r²SCAN gives iron nickel sulfide (FeNi3S4) (space group P-43m) (remark: doubtful) a magnetization M of 0.0 μB/atom. LDA predicts that Ba3LaY3O9 (space group R3) has a volume per atom of 17 Å³/atom. vdW-DF-cx predicts that CuAl2-type AgIn2 ((110)-plane biaxial strain: -4.5%) has a volume per atom of 21 Å³/atom. As measured, unstrained AgIn2 (I4/mcm) has a volume of 22.17 Å³/atom (diffraction). PBEsol gives ferroelectric lithium tantalate (space group R3c) (remark: without LO-TO splitting) a top zone-centre optical mode of 903 cm^-1. N12 gives MgAlGaSnAs4 (space group I-4) (remark: without LO-TO splitting) a top zone-centre optical mode of 336 cm^-1. r²SCAN predicts that CaMg2Cu2 intermetallic (space group I4/mmm) has a lowest optical phonon frequency at Γ (imaginary shown as negative) of 115.8 cm^-1. r²SCAN predicts that Ta3Nb2 intermetallic (space group R-3m) (at the lattice parameters of Ta3Mo2) has a lowest optical phonon frequency at Γ (imaginary shown as negative) of 120.7 cm^-1. PBEsol predicts that Ti2PtPdGa2 intermetallic (space group P-6m2) (at p = 12 GPa) has a unit cell dimension a of 4.305 Å, a unit-cell parameter c of 5.210 Å, a ρ of 10.66 g/cm³, a mean nearest-neighbour (NN) spacing of 2.524 Å, a minimum first-shell distance around Ti of 2.600 Å and a longest Ti–neighbour distance in the first coordination sphere of 2.807 Å. r2SCAN+D3(BJ)-ATM predicts that Ba2ZnO2ClBr (space group I4mm) (remark: without LO-TO splitting) has a top zone-centre optical mode of 390 cm^-1. HSE06 gives Ta2MoRh intermetallic (space group P4/mmm) (remark: doubtful: differences from other cells or methods may come from unequal k-meshes, smearings or other settings; without LO-TO splitting) a top zone-centre optical mode of 257 cm^-1. r2SCAN+SOC gives BiAgSeS (space group P3m1) a volume per atom of 26 Å³/atom. LDA gives SnGe2C (space group R3m) a volume per atom of 18 Å³/atom. PBEsol predicts that rubidium lithium zirconium telluride (Rb2Li2ZrTe4) (space group C222) has a static relative permittivity of 9. r²SCAN gives magnesium hafnium oxide (Mg2HfO4) (space group C2/m) ((100)-plane biaxial strain: -2.25%) a longest Mg–neighbour distance in the first coordination sphere of 2.022 Å and a perpendicular strain ε⊥ along the (100) normal of 2.270 %. HSE06 predicts that calcium trisulfide (CaS3) (space group Aea2) has a calculated smallest valence-to-conduction band gap at the same k-point of 1.962 eV and a hole effective mass (harmonic mean over directions) of 0.706 m_e. AM05 gives full-Heusler MnCo2Al an average Fermi velocity of 1.492 10⁵ m/s, a spin polarisation of the electronic states near the Fermi level of 76.31 % and a maximum spin magnetic moment on a single atom of 2.607 Bohr magnetons. PBEsol+U gives hafnium titanium oxide (Hf2Ti2O) (space group P4/mmm) (+1% uniaxial strain parallel to [110]) a DOS near EF (about ±0.2 eV) of 0.714 states/eV per atom, an elastic strain energy of 1.012 meV per atom and an axial stress under uniaxial loading (tensile positive) of 2.142 GPa. v2-sregTM predicts that Sr2Zn2GeSn (space group P-6m2) (at the lattice parameters of Ba2Zn2GeSn) has a calculated bandgap of 0.0 eV. PBEsol predicts that silver thallium selenide (AgTlSe) (space group Pnma) ((010)-plane biaxial strain: -2.4%) has a lowest optical phonon frequency at Γ (imaginary shown as negative) of 23.37 cm^-1. rVV10 gives AgGaSnO4 (space group I-4) a calculated bandgap of 0.2 eV. LDA predicts that Mg7ZnSn4 intermetallic (space group P-43m) has an incompressibility of 51 GPa. PBEsol predicts that A15 iron (space group Pm-3n) ((001)-plane biaxial strain: +1.2%) has a DOS near EF (about ±0.2 eV) of 1.223 states/eV per atom, a spin polarisation of the electronic states near the Fermi level of 47.77 %, a maximum spin magnetic moment on a single atom of 2.167 Bohr magnetons, an elastic strain energy of 4.634 meV per atom and an avg. in-plane stress (+ = tension) of 5.529 GPa. Experiment gives unstrained Fe (fcc, Fm-3m) an ordered moment of 0.7 μB (for Fe, metastable fcc phase). PBEsol gives calcium ruthenium zinc oxide (Ca2RuZnO6) (space group I4/m) (at the lattice parameters of Sr2RuZnO6) a magnetization M of 0.2 μB/atom. r²SCAN gives BeZnSeTe (space group Pmm2) a unit cell dimension a of 3.979 Å, a lattice constant b of 4.009 Å, a unit-cell parameter c of 5.685 Å, a ρ of 5.145 g/cm³, a mean nearest-neighbour (NN) spacing of 2.386 Å and a minimum first-shell distance around Te of 2.443 Å. PBEsol+DMFT gives VTaCN (space group P-6m2) a max. long-lived d moment (PM state) of 0.245 Bohr magnetons, an instantaneous d-shell moment (maximum over sites) of 1.797 Bohr magnetons and a quasiparticle mass enhancement 1/Z of 1.220. PBEsol predicts that Mg2Cd3SSe4 (space group R3m) ((0001)-plane biaxial strain: +1.5%) has a volume per atom of 27 Å³/atom. HSE06 predicts that Zr2TiVN4 (space group P3m1) (on the lattice of Zr2TiNbN4) has a DOS near EF (about ±0.2 eV) of 0.366 states/eV per atom. r²SCAN predicts that Sr2AuCu intermetallic (space group Amm2) has a DOS near EF (about ±0.2 eV) of 0.539 states/eV per atom, an average Fermi velocity of 5.198 10⁵ m/s, an orientationally averaged unscreened plasma frequency of 4.149 eV and a ρ × λ (directional average) of 17.65 10⁻¹⁶ Ω m². LDA predicts that MgGePN (space group I212121) has an incompressibility of 95 GPa. HSE06 predicts that antiperovskite Ni3ZnC (+1.6% biaxial strain parallel to (001), zero out-of-plane strain) has a calculated bandgap of 0.0 eV. r2SCAN+SOC gives Cs3LaIn2S6 (space group Cm) a calculated bandgap of 2.5 eV. PBEsol predicts that lithium beryllium phosphide (LiBeP) (space group R-3m) (remark: without LO-TO splitting) has a top zone-centre optical mode of 539 cm^-1.